Simulation summary

[HSE06 hybrid DFT] SnGe9 in Cm: computed smallest direct gap = 0.341 eV [experiment: Ge0.9Sn0.1 (alloy, Fd-3m): smallest direct gap = 0.53 eV (film, 59 nm, 82 K, photovoltage spectroscopy)]
[HISS] Y2Sc2Se3S in Pm, -2% biaxial strain in the (001) plane: computed band gap = 0.00 eV
[DFT-LDA] LaNi2P2 in I4/mmm, #139, at 5 GPa: volume = 14.2 Å³ per atom [experiment: LaNi2P2 (I4/mmm) at ambient pressure: volume = 15.47 Å³/atom (diffraction)]
[r2SCAN meta-GGA] Pt3Au6ZnHg2 in Cmm2, -1% biaxial strain in the (100) plane: longest distance from Hg to its first shell of neighbours = 3.009 Å, strain normal to the (100) plane = 1.485 %